First-principles data

crystal & symmetry & system & theory & volume [Å³/atom] & expt. \\
\hline
MoP2 & C2/m & - & PBEsol & 14.3 & - \\
GaAlNAs & P3m1 & - & PBEsol & 16.1 & - \\
Ag2Se & Fm-3m & -1.2% (001) biaxial strain & PBEsol & 21.4 & unstrained Ag2Se (P212121): volume 19.86 Å³/atom (290 K, diffraction) \\
TiCo2Be & Fm-3m & +1.5% (110) biaxial strain & PET-OMat-S (machine-learned potential) & 11.1 & - \\
KNaNiF4 & I4mm & uniaxially strained by +2% along [110] & PET-OMat-S+D3(BJ) (machine-learned potential) & 14.2 & - \\
Cu2CdSnO4 & P-3m1 & - & LDA & 12.1 & - \\
SnSiGe2 & P-4m2 & - & r2SCAN & 24.7 & - \\
Ti2MoWCN & Imm2 & +1% biaxial strain in the (001) plane & optB88-vdW & 12.8 & - \\
BaPbTi2O6 & Pmm2 & - & PBE+U & 13.1 & - \\
MgCo6Si4Ge2 & P3m1 & +1% (0001) biaxial strain & r2SCAN & 12.2 & - \\
YTaO4 & P-4m2 & at 6 GPa & MACE-MPA-0 (machine-learned potential) & 11.3 & YTaO4 (P2/c) at ambient pressure: volume 12.22 Å³/atom (diffraction) \\
Mg2CrMn2O8 & Pmn2_1 & - & PBE+U & 10.6 & - \\
TiIr2NbO8 & Cmmm & at p = 12 GPa & PET-OMAD-S (machine-learned potential) & 10.4 & - \\
RuIr5 & C2/m & uniaxially strained by -3.6% along [001] & MACE-MPA-0 (machine-learned potential) & 14.1 & - \\
CuBiF4 & R-3m & - & r2SCAN & 14.0 & - \\
Pt3PdSi4 & Pm & - & SevenNet-0 (machine-learned potential) & 15.3 & - \\
ScMo2Cr & P2/m & - & MACE-MPA-0 (machine-learned potential) & 15.7 & - \\
LiMgC12 & P6/mmm & - & PBE & 8.8 & - \\
ZrVC2 & R-3m & uniaxially strained by -2.4% along [11-20] & PET-OMAD-S (machine-learned potential) & 10.5 & - \\
Ge2STe & Cm & uniaxially strained by -1.5% along [010] & PBEsol & 22.7 & - \\
Cd4S3Te & P3m1 & -2.4% (0001) biaxial strain & LDA & 25.1 & - \\
HfW3Mo2N6 & C2/m & at p = 6 GPa & PBE & 10.3 & - \\
Nb2S5 & C2/m & - & PBEsol & 24.4 & - \\
T2-MgAl2C2 & P-3m1 & -1.2% biaxial strain in the (0001) plane & PBE & 11.4 & unstrained MgAl2C2 (P-3m1): volume 11.49 Å³/atom (298 K, diffraction) \\